Calculated properties

ordered In$_{0.25}$Ga$_{0.25}$Al$_{0.5}$Sb$_{0.25}$As$_{0.75}$ (space group Pm), 1 GPa by PET-OMAD-S (machine-learned potential) → V/N 25.1 Å³/atom
ordered Ta$_{0.5}$Nb$_{0.5}$N (space group P-6m2) by GGA-PBE → V/N 10.9 Å³/atom
shandite-type In$_{2}$Ni$_{3}$S$_{2}$ by GGA-PBEsol → V/N 15.6 Å³/atom
aluminium thiophosphate (space group P-42c) by DFT-LDA → V/N 22.3 Å³/atom; vs expt.: AlPS4 (P222): volume 23.99 Å³/atom (diffraction)
ordered Cd$_{0.75}$Zn$_{0.25}$Te$_{0.5}$Se$_{0.5}$ (space group Amm2), -1.2% strain applied along the [001] axis by PET-OMAD-S+D3(BJ) (machine-learned potential) → V/N 28.5 Å³/atom
rocksalt indium mononitride (space group Fm-3m) by r2SCAN+rVV10 → V/N 12.6 Å³/atom; vs expt.: InN (P63mc): volume 15.39 Å³/atom (diffraction)
SnTiSr$_{2}$O$_{6}$ (space group P4/mmm) by PBEsol+U → V/N 12.8 Å³/atom
TaWReP3 (space group Cm) by r²SCAN → V/N 14.7 Å³/atom
AlGaInP$_{3}$ (space group Imm2), (001) in-plane biaxial strain of +3% by GGA-PBE → V/N 23.3 Å³/atom
ordered Si$_{2.5}$Ge$_{0.5}$C$_{2}$ (space group R3m) by GGA-PBEsol → V/N 12.0 Å³/atom
Li2Mn3GaO8 (space group R-3m), at 4 GPa by SevenNet-l3i5 (machine-learned potential) → V/N 10.1 Å³/atom
monoclinic HfO2 (space group P21/c) by PET-MAD-S 1.6 (machine-learned potential) → V/N 11.6 Å³/atom; vs expt.: volume 11.53 Å³/atom (diffraction)
La2BiAlO6 (space group P4/mmm) by GGA-PBE → V/N 14.4 Å³/atom
Nb2CSi (space group R-3m) by PET-OMat-S (machine-learned potential) → V/N 14.4 Å³/atom
ordered Sr$_{0.5}$Ca$_{0.5}$CuO$_{2}$ (space group P4/mmm) by GGA-PBEsol → V/N 12.2 Å³/atom
ordered SnSe$_{0.5}$Te$_{0.5}$ (space group R-3m) by GGA-PBEsol → V/N 28.5 Å³/atom
LaNbO4 (space group P-4m2) by GGA-PBE → V/N 12.8 Å³/atom; vs expt.: LaNbO4 (C2/c): volume 13.95 Å³/atom (diffraction)
β-stannous selenide, -2% strain applied along the [100] axis by DFT-LDA → V/N 25.3 Å³/atom; vs expt.: unstrained SnSe (Fm-3m): volume 27.27 Å³/atom (diffraction)
cubic Sc2O3 (space group Ia-3) by MACE-MPA-0 (machine-learned potential) → V/N 12.2 Å³/atom; vs expt.: volume 11.96 Å³/atom (diffraction)
In$_{6}$P$_{2}$As$_{3}$Sb (space group P3m1), (0001) in-plane biaxial strain of +1% by r²SCAN → V/N 23.3 Å³/atom
In$_{2}$Ag (space group P-3m1) by PET-OMat-S (machine-learned potential) → V/N 23.6 Å³/atom; vs expt.: In2Ag (I4/mcm): volume 22.17 Å³/atom (diffraction)
ordered Sn$_{0.5}$Ge$_{0.25}$Si$_{0.25}$ (space group P-4m2), -1% strain applied along the [110] axis by PET-OMAD-S (machine-learned potential) → V/N 27.6 Å³/atom
TaFeLaCsO$_{6}$ (space group F-43m) by GGA-PBE → V/N 13.6 Å³/atom
ordered Ga$_{0.5}$Al$_{0.5}$Sb (space group P3m1) by PET-OMAD-S (machine-learned potential) → V/N 28.8 Å³/atom
TiSc$_{2}$SiO$_{7}$ (space group Cm) by GGA-PBEsol → V/N 12.2 Å³/atom
Al$_{4}$C$_{2}$Ge (space group R3m), 4 GPa by DFT-LDA → V/N 13.3 Å³/atom
SnPbSe$_{2}$ (space group R-3m) by GGA-PBE → V/N 28.8 Å³/atom
cubic SrSnO3 (space group Pm-3m), at 2.5 GPa by r²SCAN → V/N 13.3 Å³/atom; vs expt.: SrSnO3 (Pnma) at ambient pressure: volume 13.13 Å³/atom (diffraction)
lithium nitridoferrate(III) (space group Ibam) by GGA-PBEsol → V/N 8.6 Å³/atom
Ge2SSe3 (space group P3m1) by DFT-LDA → V/N 20.7 Å³/atom
MnRuCo2Pt2Ni2 (space group P4/mmm) by GGA-PBE → V/N 12.9 Å³/atom
ordered Cd$_{0.4}$Hg$_{0.6}$Se$_{0.4}$Te$_{0.6}$ (space group Imm2), (001) in-plane biaxial strain of -3% by GGA-PBE → V/N 33.6 Å³/atom